| Crystal | Space group | Case | Functional | Result | lab value |
|---|---|---|---|---|---|
| Sr$_4$Co$_3$O$_{10}$ | P2$_1$/c | - | DFT (r2SCAN) | calculated band gap 0.3 eV | - |
| Sc3Si | Pm-3m | - | DFT (r2SCAN) | ΔH$_f$ -0.4 eV atom⁻¹ | - |
| PrSn$_3$ | Pm$\bar{3}$m | (110) surface | DFT (LDA) | work function 4.2 eV | - |
| NaAsF$_6$ | R$\bar{3}$ | - | r2SCAN+rVV10 | V/N 13 Å³ per atom | - |
| La$_6$Ge$_2$SbTe$_3$ | C2/m | - | r2SCAN+rVV10 | V/N 33 Å³ per atom | - |
| Zn4In2O7 | P63/mmc | - | DFT (r2SCAN) | V/N 13 Å³ per atom | - |
| KSbP2S6 | P21 | - | evGW0 | calculated band gap 3.8 eV | band gap = 2.9 eV (powder, 295 K, UV-vis diffuse reflectance) |
| ZnGa$_7$Al$_8$Sb$_{16}$ | P1 | - | HSEsol | ΔH$_f$ -0.2 eV atom⁻¹ | - |